Computed values

Compound, Symmetry, expt., Theory, Mean atomic volume [Å³/atom]
ordered Li₂ZnSi₀.₅Ge₀.₅O₄, Pm, -, rigid-ion Morse (force field), 11
SrFe2As2, I4/mmm, volume = 19.04 Å³/atom (diffraction), SevenNet-0 (machine-learned potential), 18
Cd₆Se₃TeS₂, Cm, -, DFT-PBEsol, 28
NbWMo₂S₈, P6̄m2, -, optB88-vdW, 19